First-principles data

CuAsTe (space group Pnma) was studied in r2SCAN, where its density of states within about 0.4 eV of the Fermi energy equals 0.195 states/eV per atom.
Hf2ZrVSe8 (space group P-3m1) was studied in PBE+D3(BJ), where its density of states within about 0.4 eV of the Fermi energy equals 0.324 states/eV per atom, its spin polarization near the Fermi level equals 52.38 % and its largest atomic spin magnetic moment equals 1.232 μB.
V2WMoS8 (space group P-6m2) was studied in PBE, where its density of states within about 0.4 eV of the Fermi energy equals 0.263 states/eV per atom, its spin polarization near the Fermi level equals -22.02 % and its largest atomic spin magnetic moment equals 0.987 μB.
MnB2 (space group P6/mmm) (+2.25% biaxial strain in the (0001) plane) was studied in AM05, where its density of states within about 0.4 eV of the Fermi energy equals 0.272 states/eV per atom and its largest atomic spin magnetic moment equals 2.218 μB. In experiments on unstrained MnB2 (P6/mmm), the ordered moment is 2.6 μB (powder, for Mn, neutron diffraction).
V2STe2 (space group P3m1) ((0001)-plane biaxial strain: -1.2%) was studied in PBE (remark: doubtful), where its density of states within about 0.4 eV of the Fermi energy equals 0.662 states/eV per atom, its largest atomic spin magnetic moment equals 0.994 μB and its strain energy equals 4.618 meV atom⁻¹.
WTiO4 (space group Pnc2) was studied in PBEsol, where its density of states within about 0.4 eV of the Fermi energy equals 0.638 states/eV per atom.
Within LDA, Hf4Ti3N7 (space group C2/m) (+2% strain along [010], no Poisson relaxation) is found to have a density of states within about 0.4 eV of the Fermi energy of 0.389 states/eV per atom.
HfVSSe3 (space group P3m1) (+1% strain along [1-100], no Poisson relaxation) was studied in PBE+D3(BJ), where its density of states within about 0.4 eV of the Fermi energy equals 0.439 states/eV per atom, its spin polarization near the Fermi level equals 59.79 %, its largest atomic spin magnetic moment equals 1.170 μB, its strain energy equals 0.622 meV atom⁻¹ and its uniaxial stress (tension positive) equals 1.113 GPa.
Within PBEsol, BaPtP (space group P213) (-1.5% uniaxial strain along [111]) is found to have a density of states within about 0.4 eV of the Fermi energy of 0.403 states/eV per atom, a strain energy of 1.810 meV atom⁻¹ and a uniaxial stress (tension positive) of -1.577 GPa.
Within PBE, WTiV2O8 (space group C2/m) ([100] axis strained uniaxially by +1.5%) is found to have a density of states within about 0.4 eV of the Fermi energy of 0.512 states/eV per atom, a spin polarization near the Fermi level of 72.95 %, a largest atomic spin magnetic moment of 1.501 μB, a strain energy of 1.022 meV atom⁻¹ and a uniaxial stress (tension positive) of 2.244 GPa.
FeNiB2 (space group Imma) was studied in LDA, where its density of states within about 0.4 eV of the Fermi energy equals 0.523 states/eV per atom, its spin polarization near the Fermi level equals -33.24 % and its largest atomic spin magnetic moment equals 0.768 μB.
Within PBEsol, CoAuAg2 (space group Pmm2) (NSP calculation) (remark: doubtful) is found to have a density of states within about 0.4 eV of the Fermi energy of 1.181 states/eV per atom.
Within PBE, Cu2NiSe3 (space group P-6m2) is found to have a density of states within about 0.4 eV of the Fermi energy of 0.665 states/eV per atom, a spin polarization near the Fermi level of -15.23 % and a largest atomic spin magnetic moment of 0.408 μB.
Nb3ZrO8 (space group Cmmm) (+1.2% biaxial strain in the (010) plane) was studied in PBEsol (remark: doubtful: the average over energy may be far from the value at the Fermi level itself, and can even change the other way), where its density of states within about 0.4 eV of the Fermi energy equals 0.824 states/eV per atom.
Within PBE, Y3Al2 (space group P42/mnm) (+1.2% uniaxial strain along [001]) is found to have a density of states within about 0.4 eV of the Fermi energy of 1.187 states/eV per atom, a strain energy of 0.694 meV atom⁻¹ and a uniaxial stress (tension positive) of 0.789 GPa.
Pd2TeSe (space group P-6m2) (at 1 GPa) was studied in PBEsol, where its density of states within about 0.4 eV of the Fermi energy equals 0.737 states/eV per atom.
Within PW91, Co7Ge4 (space group P-6m2) is found to have a density of states within about 0.4 eV of the Fermi energy of 1.063 states/eV per atom, a spin polarization near the Fermi level of -30.07 % and a largest atomic spin magnetic moment of 0.997 μB.
Within GFN1-xTB (tight binding), Mo3ReS8 (space group Imm2) (at 3 GPa) (remark: doubtful: it relaxed to a cell whose proportions differ from the given one's by over 8%) is found to have a density of states within about 0.4 eV of the Fermi energy of 0.228 states/eV per atom.
Within PBE, magnetite (Fe3O4) (space group Fd-3m) ((001)-plane biaxial strain: +0.8%) is found to have a density of states within about 0.4 eV of the Fermi energy of 0.490 states/eV per atom and a largest atomic spin magnetic moment of 3.519 μB. Measurements on unstrained Fe3O4 (Fd-3m) find an ordered moment of 3.82 μB (single crystal, for Fe, 298 K, A (tetrahedral) site, 1.2% Ti, room temperature uncertain).
Nb3MoRu5Co3 (space group Pmm2) ([001] axis strained uniaxially by +1%) was studied in PBE, where its density of states within about 0.4 eV of the Fermi energy equals 1.083 states/eV per atom, its strain energy equals 0.623 meV atom⁻¹ and its uniaxial stress (tension positive) equals 1.901 GPa.
Within rSCAN, TaHfW2N4 (space group Pmm2) (Pmm2 ordering, 22% unlike pairs) is found to have a density of states within about 0.4 eV of the Fermi energy of 0.262 states/eV per atom.
HfTiTa2Si8 (space group Pm) ((001)-plane biaxial strain: -3.6%) was studied in PBEsol, where its density of states within about 0.4 eV of the Fermi energy equals 0.393 states/eV per atom.
Within PBE, W4GeSi7 (space group Pm) ((001)-plane biaxial strain: +1.6%) is found to have a density of states within about 0.4 eV of the Fermi energy of 0.168 states/eV per atom, a strain energy of 10.99 meV atom⁻¹ and an average in-plane normal stress (+ tensile, − compressive) of 7.783 GPa.
Within LDA, ZrTiCu2 (space group Cm) is found to have a density of states within about 0.4 eV of the Fermi energy of 1.088 states/eV per atom and a largest atomic spin magnetic moment of 0.001 μB.